Computed values

ordered In0.8Al0.2Sb0.6As0.4 [Imm2] by TASK => calculated direct band gap 0.604 eV
IrGe [P213] by LDA (VWN) => calculated band gap E_g 0.00 eV [measured: IrGe (Pnma): band gap 0 eV (a metal, no gap)]
SrRu2BGe2 [P4/mmm] by SOGGA => enthalpy of formation -0.46 eV/atom
Mg2Zn4Se4STe [P1] by r²SCAN => lowest zone-center optical phonon frequency (negative if imaginary) 56.47 1/cm, average ε_∞ 5.660, long-wavelength refractive index n_∞ averaged over polarisation directions 2.379